Experimentally, unstrained CsBiF6 (R-3) has a = 7.93, c = 8.27 Å (powder). Within DFT (PBE), CsBiF6 in R-3 (+1% biaxial strain in the (0001) plane) is found to have a cell parameter a of 8.330 Å, a mass per unit volume of 4.478 g/cc, an average distance from each atom to its closest neighbor of 2.189 Å, a minimum distance from F to its nearest neighbors of 2.041 Å, a longest F bond length in the first coordination shell of 2.041 Å and a lattice strain perpendicular to the (0001) planes of -0.351 %.